MnPtF6 (R-3) (+3% uniaxial strain along [11-20], other dimensions held) was studied in HISS, where its calculated band gap equals 4.9 eV.
Within DFT (r2SCAN), In4Al2AsPSb4 (C2) (at 2 GPa) is found to have a calculated band gap of 0.6 eV.
Ti2VC2Si (P6_3mc) was studied in WC, where its calculated band gap equals 0.0 eV.
Within hybrid DFT (HSE06), Sr4N2ClI (R-3m) is found to have a calculated band gap of 2.9 eV.
Ca2AuSb (Fm-3m) (on the lattice of Sr2AuSb) was studied in GLLB-SC, where its calculated band gap equals 0.9 eV.
Zr6RuAlC4 (P-6m2) was studied in hybrid DFT (HSE06), where its calculated band gap equals 0.0 eV.
Within hybrid DFT (HSE06), Pd6CuAu2Zn3 (Cmmm) is found to have a calculated band gap of 0.0 eV.
Ag2GeS3 (Cc) was studied in HSE03, where its calculated band gap equals 1.4 eV. In experiments on Ag2GeS3 (Cmc21), the band gap is 1.98 eV (optical absorption edge).
BaCuPF (P4/nmm) (at the lattice parameters of BaMnPF) was studied in hybrid DFT (HSE06), where its calculated band gap equals 0.0 eV.
Within DD-r²SCANH, Mg2SiGeO6 (C2/m) is found to have a calculated band gap of 7.3 eV.
Within DFT (r2SCAN), CdZn3S4 (R3m) (at 6 GPa) is found to have a calculated band gap of 2.3 eV. Measurements on Cd0.25Zn0.75S (alloy, P63mc) find a band gap of 3.2 eV (film, optical absorption).
CsRbH2S2 (Pm) (-0.75% (100) biaxial strain) was studied in hybrid DFT (HSE06), where its calculated band gap equals 4.2 eV.